Simulation summary

Compound	Symmetry	System	Theory	Remark	Result	experimental value
HfLi2Ag2Hg	Cm	-	r2SCAN meta-GGA	-	mean atomic volume 18.0 Å³ per atom	-
MoVHf8	P21/m, monoclinic	2:2 superlattice	r2SCAN meta-GGA	-	mean atomic volume 20.9 Å³ per atom	-
NbCd3	Pm-3m	-	r2SCAN meta-GGA	-	DOS within ~0.4 eV of EF 0.468 states/eV per atom	-
Sr6SnSiO2	P4/mmm	1 + 1 superlattice	r2SCAN+rVV10	-	formation energy per atom -1.63 eV atom⁻¹	-
bismuth niobate (BiNbO4)	Cmc21, orthorhombic	-	SevenNet-l3i5 (machine-learned potential)	-	mean atomic volume 14.6 Å³ per atom	BiNbO4 (P-1): volume 13.55 Å³/atom (diffraction)
Zr2CN	P4/mmm	1 + 1 superlattice	MS2	-	calculated VBM–CBM gap 0.00 eV	-
CdHgC2N4	R-3m	2 + 2 superlattice	r2SCAN meta-GGA	-	mean atomic volume 13.6 Å³ per atom	-
Ir4CoFeMo2	Pmmm, orthorhombic	1:1 superlattice	r2SCAN meta-GGA	-	formation energy per atom -0.09 eV atom⁻¹	-
Al4PdNiMn2	Pmmm, orthorhombic	1:1 superlattice	LAK	doubtful	mean atomic volume 14.1 Å³ per atom	-
Co2RhIrMo4	P4/nmm, tetragonal	2:2 superlattice	HSE06 hybrid DFT	-	calculated VBM–CBM gap 0.00 eV	-
GeSb2Se4	-	sheet, two layers, turned 180°, Se over Ge	rev-vdW-DF2	doubtful: the k-mesh, or the interpolation on it, may be too coarse	E_vac − EF 5.77 eV	-
PdErAsP	P4/nmm, tetragonal	-	HSE06 hybrid DFT	-	DOS within ~0.4 eV of EF 0.457 states/eV per atom; spin polarization near the Fermi level 11.65 %; max. atomic spin moment ms 2.952 μ_B	-
RhIrGe2	Pmc21, orthorhombic	1:1 superlattice	GGA-PBEsol	-	DOS within ~0.4 eV of EF 0.485 states/eV per atom; highest zone-center phonon frequency of the computed cell 265.3 cm⁻¹	-
RuCoCaSiGe	P4mm, tetragonal	2:2 superlattice	SCAN	doubtful: it includes the strain energy of another functional's geometry	formation energy per atom -0.56 eV atom⁻¹	-
ScCuS2	I-42d, tetragonal	-	GGA-PBEsol	-	formation energy per atom -1.17 eV atom⁻¹	-
Bi2InAu3	I4/mmm, tetragonal	-	r2SCAN meta-GGA	-	formation energy per atom -0.04 eV atom⁻¹	-